First-principles data

With r2SCAN+rVV10, we obtain for C26H34Cl2N6O4 in P-1 a V/N of 9.1 Å³ per atom. With r2SCAN, we obtain for SrPd8P2 in C2/m a mean Bader charge on strontium atoms of 1.43 e, a mean Bader charge on palladium atoms of -0.18 e and a mean Bader charge on phosphorus atoms of -0.01 e. Calculations on C10H12F4I2N2O2 in P21/c with r2SCAN+rVV10 yield a calculated SOC-corrected minimum direct gap of 2.54 eV. With r2SCAN, we obtain for monoclinic SrInAl in C2/m, #12 a bulk elastic modulus of 44 GPa. With r2SCAN, we obtain for tetragonal Mg₄Ag₅Sn in P4/mmm, #123 a nearest-neighbour Mg–Ag distance of 2.85 angstrom and a nearest-neighbour Ag–Sn distance of 3.03 angstrom. Calculations on CuHgPuO5 in C2/c with r2SCAN yield an effective density of states for holes at T = 300 K of 2.1e+20 cm⁻³, a separation of the two highest valence bands in the VBM spin channel of 0.07 eV and a ΔE to VB top of opposite spin of 0.49 eV. Calculations on hexagonal BaSr₂In₆O₁₂ in P6̄, #174 with r2SCAN yield a bandgap pressure coefficient α_P of 41.5 meV/GPa, a calculated band gap volume deformation potential of -5.88 eV, a calculated volume deformation potential of the minimum direct band gap of -6.67 eV and a B of 142 GPa. With HSE06, we obtain for tetragonal CaCoFeF₆ in P4₂nm, #102 a magnitude of the largest Fe magnetic moment within atomic spheres of 3.48 μ_B and a magnitude of the largest Co magnetic moment within atomic spheres of 2.65 μ_B. Calculations on rhombohedral NaCd₄P₃ in R3̄m, #166 with r2SCAN yield a shear elastic modulus of 24.8 GPa, an elastic modulus (E) of 63.1 GPa, a lateral contraction ratio ν of 0.27, a calculated density of 5.15 g/cm^3, a B of 42.7 GPa and a universal anisotropy factor A_U of 0.61. Calculations on YMg2Ir in Cmcm with r2SCAN yield an average Bader volume of Y of 18.2 Å³, an average Bader volume of Mg of 10.0 Å³ and an average Bader volume of Ir of 47.3 Å³. Calculations on Rb2SiH2F4 in C2/m with r2SCAN yield a stiffness coefficient c46 of -4.3 GPa. With r2SCAN shifted to the HSE06 gap, we obtain for tetragonal Ra₃Hf₂O₇ in I4/mmm, #139 a n_∞ of 2.00, an optical permittivity ε_opt of 4.00, a refractive index at 589 nm of 2.03, a birefringence in the long-wavelength limit of 0.018, a refractive-index anisotropy at 589 nm of 0.019 and an Abbe value of 42. With r2SCAN, we obtain for orthorhombic Sr₂Pd₂Ge₃ in Cmcm, #63 a reflectivity (450 nm) of 44 %, a reflectivity (550 nm) of 40 %, a reflectivity (633 nm) of 39 % and a reflectivity (650 nm) of 40 %. With r2SCAN, we obtain for tetragonal ScIr₄CuGa₂ in P4/mmm, #123 an electronic DOS at the Fermi energy of 0.30 per eV per atom. Calculations on Ca3Au3Sn2 in Cmcm with r2SCAN yield a nearest-neighbour Au–Sn distance of 2.72 angstrom and a nearest-neighbour Ca–Au distance of 3.15 angstrom. Calculations on cubic zinc(II) selenide (ZnSe) in Fm3̄m, #225 with r2SCAN yield an ε_1 at 633 nm of 12 and an imaginary part of the dielectric constant at a wavelength of 633 nm of 0.09. With r2SCAN, we obtain for cubic Ni₄CoFeS₈ in F4̄3m, #216 a d ln M/d ln V of 1.62 and a B of 86.7 GPa. With r2SCAN, we obtain for tetragonal WMnPt₄ in P4/mmm, #123 a bulk resistivity times mean free path along the axis where the product is largest of 25.2 ×10⁻¹⁶ Ω m². Calculations on monoclinic PuNbO₄ in C2/c, #15 with r2SCAN+U yield a 2p-projected electron count per O site in the occupied bands of 4.8 and an occupied O 2p band center relative to the valence band maximum of -4.59 eV. Calculations on monoclinic Sr₂ZnAsP in P2₁/m, #11 with r2SCAN+rVV10 yield an absolute value of eQV_zz/h at the arsenic nucleus of 39.0 MHz, a highest ν_NQR(As) of 21.0 MHz, a V_zz at the P nucleus of -4.40 ×10²¹ V/m² and a quadrupole asymmetry parameter for phosphorus of 0.86. Calculations on orthorhombic Cr₃O₈ in Pnnm, #58 with r2SCAN+U yield a bandgap pressure coefficient α_P of -13.1 meV/GPa, a calculated band gap volume deformation potential of 0.32 eV, a calculated volume deformation potential of the minimum direct band gap of 0.79 eV, a d ln M/d ln V of -0.08 and a B of 24.5 GPa. Calculations on orthorhombic HoZn₃ in Pnma, #62 with r2SCAN yield a V/N of 17.7 Å³ per atom. In experiments on HoZn3 (Pnma), the volume is 18.45 Å³/atom (diffraction). With r2SCAN, we obtain for monoclinic La₃Rh₄Ga₄ in C2/m, #12 a formation enthalpy of -0.84 eV per atom. Calculations on triclinic TlFeCl₅ in P1̄, #2 with r2SCAN+U+rVV10 yield an occupied Cl 3p band center relative to the valence band maximum of -1.57 eV.